Computed values

Nb5Se8 (C2/m)
functional: DFT-LDA
shear modulus: 46 GPa
Young's modulus: 115 GPa

SiP$_{4}$O$_{12}$ (Pbcn), (001) surface plane
functional: r2SCAN meta-GGA
ionization energy: 9.54 eV

La6MoO12 (R-3)
functional: r2SCAN meta-GGA
lattice thermal conductivity along a at 300 K by the Boltzmann equation in r2SCAN: 2.73 W/(m K)
lattice thermal conductivity along b at 300 K by the Boltzmann equation in r2SCAN: 2.73 W/(m K)
lattice thermal conductivity along c at 300 K by the Boltzmann equation in r2SCAN: 3.42 W/(m K)
free path beyond which half of the heat is carried at 300 K by the Boltzmann equation in r2SCAN: 38.1 nm
mean lattice thermal conductivity with one isotope of each element at 300 K by the Boltzmann equation in r2SCAN: 2.96 W/(m K)
share of the heat-carrying phonons' scattering that is by four-phonon collisions at 300 K by the Boltzmann equation in r2SCAN: 6.3 %

Na$_{3}$NbO$_{4}$ (Pmn2$_{1}$)
functional: r2SCAN+U+rVV10
volume: 15.3 Å³/atom
experiment: Na3NbO4 (C2/m): volume 12.16 Å³/atom (20 K, diffraction)

CdAlON (Pmc2$_{1}$)
functional: strained cells' levels (r2SCAN, without spin-orbit coupling)
holes' deformation potential: 2.2 eV

In$_{3}$Te$_{2}$ (P$\bar{3}$m1), start: r²SCAN
functional: G0W0@r2SCAN
lifetime of electrons at 2 eV by G0W0: 7.5 fs
inelastic mean free path of electrons at 2 eV by G0W0: 3.8 nm
lifetime of holes at 2 eV by G0W0: 4.6 fs
inelastic mean free path of holes at 2 eV by G0W0: 2.5 nm
inelastic mean free path of electrons at 5 eV by G0W0: 1.3 nm

BaCu$_{3}$Se$_{3}$ (Pm$\bar{3}$n), (110) surface plane
functional: r2SCAN meta-GGA
work function: 3.67 eV

HoMgIn (P$\bar{6}$2m)
functional: r2SCAN+rVV10
width of the hyperbolic range of photon energy: 0.00 eV
chroma C*: 3
lightness L*: 81.9
redness a*: -1
yellowness b*: 2
least plasma energy over polarisations: 1.53 eV

In$_{4}$As$_{3}$Te (I$\bar{4}$2m), (100) surface plane
functional: r2SCAN+rVV10
ionization energy: 4.80 eV

AgZnGaTe$_{3}$ (Cm)
functional: phonons at Γ and the response to a field (r2SCAN)
static permittivity, as AMSET was given it: 12.0
polar phonon's effective energy: 23 meV

DyOF (R-3m)
functional: HSE06, without spin-orbit coupling
remark: 4f levels left out
calculated band gap in the photodiode: 6.66 eV

WMo$_{2}$MnB$_{4}$ (Imm2)
functional: r2SCAN meta-GGA
shear modulus: 206 GPa
Young's modulus: 502 GPa